orthorhombic WRe<sub>3</sub>B<sub>8</sub> (space group Imm2) by DFT (PBE) (remark: doubtful: it includes the strain energy of another functional's geometry) => energy of formation -0.39 eV/atom
LaYAl2O6 (space group R32), +2.4% uniaxial strain along [0001] by HSE06 hybrid DFT => calculated smallest direct gap 6.332 eV
rhombohedral Sn<sub>2</sub>GeSi (space group R3m) by DFT (PBEsol) => lattice constant a 4.278 Å, lattice constant c 20.95 Å, density 5.073 g/cm³, mean distance to the nearest neighbour 2.608 Å
rhombohedral ReIrCu<sub>2</sub>N<sub>6</sub> (space group R-3), under 12 GPa pressure by DFT (PBEsol) => change in volume -4.248 %
tetragonal Sc<sub>3</sub>AlN<sub>4</sub> (space group P4/mmm) by SevenNet-0 (machine-learned potential) => volume 10.8 Å³/atom
tetragonal NbMoRu<sub>2</sub> (space group P4/mmm), under biaxial strain of +1.5% in the (100) plane by MS2 => volume 15.4 Å³/atom
hexagonal MoWS<sub>4</sub> (space group P-6m2), under biaxial strain of +2% in the (0001) plane by PBE+D3(BJ) => strain normal to the (0001) plane -0.646 %
ZrPtS2Se2, sheet, +0.8% biaxial strain in its plane by r2SCAN meta-GGA => hole mass (harmonic mean over directions) 0.744 m_e
rhombohedral HfTiGe<sub>2</sub> (space group R-3m) by r2SCAN meta-GGA => energy of formation -0.61 eV/atom
rhombohedral Ni<sub>2</sub>ZrTiO<sub>6</sub> (space group R3) by DFT (PBE) => volume 10.9 Å³/atom
rhombohedral Hf<sub>2</sub>Ta<sub>3</sub>C<sub>5</sub> (space group R-3m), under biaxial strain of -2% in the (0001) plane by DFT (PBEsol) => lattice constant a 3.117 Å, lattice constant c 39.55 Å, density 14.37 g/cm³, mean distance to the nearest neighbour 2.219 Å, shortest distance from Ta to its first shell of neighbours 2.208 Å, longest distance from Ta to its first shell of neighbours 2.210 Å
monoclinic In<sub>3</sub>Ga<sub>2</sub>AlAs<sub>6</sub> (space group C2) by r²SCAN+D3(BJ) => volume 25.1 Å³/atom
trigonal Hf<sub>3</sub>TaSe<sub>7</sub>Te (space group P3m1), uniaxially strained by -3% along [0001] by rVV10 => lattice constant a 3.768 Å, lattice constant c 24.46 Å, density 7.711 g/cm³, mean distance to the nearest neighbour 2.702 Å, shortest distance from Se to its first shell of neighbours 2.668 Å, longest distance from Se to its first shell of neighbours 2.697 Å
hexagonal Ta<sub>4</sub>VN<sub>5</sub> (space group P-6m2) by DFT (PBE) (remark: doubtful: it includes the strain energy of another functional's geometry) => energy of formation -1.13 eV/atom
m-zirconium oxide, under biaxial strain of -1.6% in the (010) plane by DFT (PBEsol) => volume 11.4 Å³/atom; vs experimental value: unstrained ZrO2 (P21/c): volume = 11.70 Å³/atom (diffraction)
tetragonal NaMgAs (space group P4/nmm) by revPBE+D3(BJ) (remark: without LO-TO splitting) => top optical phonon 328 cm-1